First-principles data

Formula; Space group; System; experimental value; Theory; Remark; Atomic volume [Å³ per atom]
MgxZn1−xSiAs2 (x = 0.733); I-42d, tetragonal; random alloy; -; r2SCAN; -; 22.9
ZrTe0.75Se2.25; P2_1/m, monoclinic; random alloy; -; r2SCAN+rVV10; -; 25.9
Sn(S1−xOx)2 (x = 0.128); P-3m1, trigonal; random alloy; -; r2SCAN+rVV10; -; 22.4
rhombohedral niobium gallium carbide (Nb2GaC); R3m, rhombohedral; -; -; r2SCAN; -; 14.4
SrHfxSn1−xO3 (x = 0.375); I4/mcm, tetragonal; random alloy; -; r2SCAN; The cell didn't keep the structure that is given, since the atoms of one kind of site moved 0.32 Å together, so its values are those of a distorted form; 13.4
monoclinic Bi4Te3Se3; Cm, monoclinic; -; -; r2SCAN+rVV10; -; 32.1
monoclinic CdTeAt; C2/m, monoclinic; -; -; r2SCAN+rVV10; -; 38.4
triclinic calcium triphosphide (CaP3); P-1, triclinic; -; -; r2SCAN; -; 20.3
HfxMg1−xB2 (x = 0.25); P6/mmm, hexagonal; random alloy; -; r2SCAN; -; 9.7
monoclinic Cr2FeTe4; C2/m, monoclinic; -; -; r2SCAN; -; 24.4
CrxMn1−xSi (x = 0.5); P2_13, cubic; random alloy; -; r2SCAN; -; 12.0
corundum-type Nb2Mg4O9; -; -; volume = 10.79 Å³/atom (diffraction); r2SCAN; -; 10.8